Computed values

compound, symmetry, case, functional, remark, result, lab value
HfWB, P3m1, -, PET-OMat-S (machine-learned potential), -, wavenumber of the lowest-lying optical phonon at the Brillouin zone centre (negative if imaginary) 131.2 cm-1, -
ordered W0.5Mo0.5SSe, -, "two-dimensional (2D) nanosheet, strained +2.25% along both in-plane axes", PET-OMat-S (machine-learned potential), -, wavenumber of the lowest-lying optical phonon at the Brillouin zone centre (negative if imaginary) 109.0 cm-1, -
SnSSe, P2/m, -, HSE06@PBE, -, computed minimum vertical band gap 1.575 eV, -
C, Fd-3m, -, DFT (LDA), -, G_Hill 547.1 GPa; VRH-averaged elastic modulus E 1184 GPa; second-order elastic constant C11 1112 GPa; second-order elastic constant C12 152.1 GPa; second-order elastic constant C44 597.2 GPa, "shear modulus 530 GPa (diamond), Young's modulus 1000 GPa (diamond, type IIa), C11 1076 GPa (diamond, 300 K), C12 125 GPa (diamond, single crystal, 298 K, adiabatic), C44 575.8 GPa (diamond, single crystal, 298 K)"
KLaZr2O6, Pmma, ε_biax = +0.75% in the (001) plane, DFT-PBE, -, volume 14.4 Å³ per atom, -
RbYS2, R-3m, "+2% biaxial strain in (11-20), no Poisson relaxation", PET-OMAD-S (machine-learned potential), -, E_strain 6.672 meV per atom; mean in-plane stress σ_∥ (positive = tensile) 1.963 GPa, -
VWSi4, C2/m, -, PET-MAD-S 1.6 (machine-learned potential), -, wavenumber of the lowest-lying optical phonon at the Brillouin zone centre (negative if imaginary) 206.9 cm-1, -
FeTeSe, Pmn21, -, DFT-PBE, -, volume 19.6 Å³ per atom, -
ordered Sr0.5Ca0.5Hf0.5Ti0.5O3, I-4, -, DFT-PBE, doubtful: it includes the strain energy of another functional's geometry, formation enthalpy -3.25 eV atom⁻¹, -
Pb2TiSnO6, Pmm2, ε_biax = -1.5% in the (100) plane, DFT-PBE, -, largest Sn–ligand distance in the first coordination shell 2.188 Å; strain along the (100) plane normal 1.159 %, -
ZrHfO4, P4/mmm, at 15 GPa, DFT-PBEsol, -, relative change in volume ΔV/V_0 -5.053 %, -
tetragonal BaTiO3, P4mm, "+1.5% biaxial strain in the (001) plane, other dimensions held", DFT-PBE, -, wavenumber of the lowest-lying optical phonon at the Brillouin zone centre (negative if imaginary) -211.8 cm-1; average ε_∞ 5.812; orientationally averaged refractive index in the long-wavelength limit 2.411; Δn (n_e − n_o) -0.232, "unstrained BaTiO3 (P4mm): electronic permittivity 5.76 (approximate, square of visible refractive index 2.4), refractive index 2.4 (average); unstrained BaTiO3 (tetragonal, P4mm): size of the birefringence 0.055 (single crystal, at 589 nm, 298 K)"
Cu2GaAlO4, P-3m1, -, hybrid DFT (HSE06), -, computed band gap 2.87 eV, "CuAl0.5Ga0.5O2 (alloy, R-3m): band gap 2.84 eV (optical absorption)"
CrRh3, Pm-3m, -, PW91, -, volume 13.6 Å³ per atom, -
ordered W0.25Mo0.75Se2, P-6m2, +0.5% uniaxial strain parallel to [1-100], HSE06@PBE, -, computed band gap 1.17 eV, -
Hf3ZrSe8, Cmmm, -, DFT-PBEsol, doubtful, density of states N(E) averaged over approximately E_F ± 0.4 eV 0.379 states/eV per atom, -